DFT results

cesium iridium fluoride Cs$_{2}$IrF$_{7}$ (space group C2/c)
functional: DFT (r2SCAN)
electric field gradient (EFG) V$_{zz}$ at iridium nuclei: -70.7 ×10²¹ V/m²
η of the EFG at Ir: 0.10

barium strontium oxide Ba$_{5}$SrO$_{6}$ (space group C2/m), lanthanum dopant on a barium site (La$_{Ba}$), Wyckoff site 4g, x = 0, y = 0.34, z = 0, growth conditions minimizing the defect's E$_{form}$
functional: r2SCAN with HSE06 band edges
remark: further charges may be stable
E$_{f}$(q = +1, E$_{F}$ = E$_{VBM}$): -3.38 eV
E$_{f}$(q = 0, E$_{F}$ = E$_{VBM}$): 0.09 eV

Hf$_{2}$RuAu intermetallic (space group P4/mmm)
functional: DFT (r2SCAN)
magnitude of e²qQ/h at the Ru site: 11.0 MHz
highest Ru NQR frequency: 3.31 MHz
electric field gradient (EFG) V$_{zz}$ at gold nuclei: 0.26 ×10²¹ V/m²
η of the EFG at Au: 0.00
magnitude of e²qQ/h at the Au site: 3.49 MHz
highest Au NQR frequency: 1.74 MHz

LaAu$_{2}$ZnAl$_{2}$ intermetallic (space group P$\bar{3}$m1)
functional: DFT (r2SCAN)
magnitude of e²qQ/h at the Au site: 109 MHz
highest Au NQR frequency: 54.3 MHz

Ti$_{3}$Mn$_{2}$Pt intermetallic (space group P4/mmm)
functional: DFT (r2SCAN)
E_above_hull: 15 meV per atom

strontium bismuth aluminum oxide SrBi$_{2}$Al$_{2}$O$_{7}$ (space group R32)
functional: DFT (r2SCAN)
u$_{rms}$ of O along c at 298 K: 0.136 angstrom
O RMS displacement ⊥ c at 298 K: 0.120 angstrom

barium silver osmium oxide Ba$_{2}$AgOsO$_{6}$ (space group I4/m)
functional: DFT (r2SCAN)
electric field gradient (EFG) V$_{zz}$ at osmium nuclei: 22.2 ×10²¹ V/m²
η of the EFG at Os: 0.55
magnitude of e²qQ/h at the Os site: 462 MHz
highest Os NQR frequency: 243 MHz

hafnium titanium nitride HfTi$_{2}$N$_{4}$ (space group Cmcm), conduction electrons
functional: r2SCAN + SOC
remark: The undoped crystal's own electrons and holes change the coefficient by 10 μV/K or more up to 10²⁰ per cm³ at 300 K, up to 10²⁰ at 600 K and up to 10²¹ at 900 K, and the second set's often at heavier doping and lower temperature too. Those values, of which some even have their sign reversed, hang on the overlap, and on giving electrons and holes the same relaxation time. r2SCAN can close a real gap. HSE06 gives these bands no gap
Seebeck coefficient (1e+18 cm⁻³ doping, 900 K): 3 μV K⁻¹

lanthanum zinc oxide La$_{2}$ZnO$_{4}$ (space group Pnma), conduction electrons
functional: r2SCAN + SOC
Seebeck coefficient (1e+21 cm⁻³ doping, 300 K): -16 μV K⁻¹

Ba(BF4)(PF6) (space group P-62m), electrons
functional: r2SCAN + SOC
Seebeck coefficient (1e+21 cm⁻³ doping, 900 K): -33 μV K⁻¹

copper magnesium indium telluride CuMgInTe$_{3}$ (space group Cm), manganese dopant on a magnesium site (Mn$_{Mg}$), under the most favorable growth conditions for the defect
functional: r2SCAN+rVV10 with HSE06 band edges
E$_{f}$(q = +1, E$_{F}$ = E$_{VBM}$): 0.48 eV
E$_{f}$(q = 0, E$_{F}$ = E$_{VBM}$): 0.03 eV

Y$_{2}$PtCuGa$_{4}$ intermetallic (space group Amm2)
functional: DFT (r2SCAN)
electric field gradient (EFG) V$_{zz}$ at platinum nuclei: 13.3 ×10²¹ V/m²
η of the EFG at Pt: 0.40

Ag$_{2}$In$_{2}$Te$_{3}$Se (space group C2)
functional: r2SCAN+rVV10
root-mean-square displacement of Ag along one axis at 298 K: 0.192 angstrom
root-mean-square displacement of In along one axis at 298 K: 0.138 angstrom
root-mean-square displacement of Te along one axis at 298 K: 0.140 angstrom
root-mean-square displacement of Se along one axis at 298 K: 0.139 angstrom

AuIn2S3Cl (space group R-3m)
functional: DFT (r2SCAN)
electric field gradient (EFG) V$_{zz}$ at gold nuclei: 40.7 ×10²¹ V/m²
η of the EFG at Au: 0.00
magnitude of e²qQ/h at the Au site: 539 MHz
highest Au NQR frequency: 269 MHz

delafossite cuprous ferrite
functional: r2SCAN0
atomic volume: 11.2 A^3/atom
observed: volume = 11.41 Å³/atom (diffraction)

alpha-Li2IrO3 (space group C2/m)
functional: HSEsol
μ$_{spin}$(Ir): 0.57 Bohr magnetons
observed: ordered moment = 0.4 μB (for Ir, 5.9 K, neutron powder diffraction)

tetragonal ZnF$_{2}$(101)/tetragonal Bi$_{2}$O$_{2}$Se(112) junction
functional: r2SCAN+rVV10 with HSE06 band edges
barrier height for electrons going from Bi$_{2}$O$_{2}$Se to ZnF$_{2}$: 1.60 eV

Hf$_{3}$SiO$_{8}$ (space group I$\bar{4}$2m), aluminum dopant on a hafnium site (Al$_{Hf}$), 4d (0, 0.5, 0.25), growth limit minimizing the defect's ΔH$_{f}$
functional: r2SCAN with HSE06 band edges
defect formation energy with E$_{F}$ halfway between the VBM and CBM: -0.23 eV

holmium iridium germanide HoIrGe (space group Pnma)
functional: DFT (r2SCAN)
electric field gradient (EFG) V$_{zz}$ at iridium nuclei: 14.0 ×10²¹ V/m²
η of the EFG at Ir: 0.92
magnitude of e²qQ/h at the Ir site: 275 MHz
highest Ir NQR frequency: 156 MHz

Gd$_{2}$Ag intermetallic (space group I4/mmm)
functional: DFT (r2SCAN)
interstitial electron count per f.u.: 0.04

C$_{7}$H$_{5}$ClO$_{2}$Os (space group P2$_{1}$/c)
functional: r2SCAN+rVV10
electric field gradient (EFG) V$_{zz}$ at osmium nuclei: 24.4 ×10²¹ V/m²
η of the EFG at Os: 0.94
magnitude of e²qQ/h at the Os site: 507 MHz
highest Os NQR frequency: 289 MHz

C4H14CdCl4N2 (space group P21/c), holes
functional: r2SCAN + SOC
maximum power factor divided by relaxation time at 900 K: 14 ×10¹⁰ W/(m K² s)

Ca$_{3}$Ni$_{7}$Cu$_{2}$ intermetallic (space group R$\bar{3}$m)
functional: r2SCAN + SOC
magnetocrystalline anisotropy coefficient: -0.062 MJ/m³
magnetocrystalline anisotropy energy: -0.0095 meV per magnetic atom

CrCo2Ru (space group P4/mmm)
functional: r2SCAN + SOC
μ$_{orb}$ of Ru (spins ∥ c): 0.056 Bohr magnetons
ruthenium orbital moment m$_{orb}$ for S ∥ a: 0.058 Bohr magnetons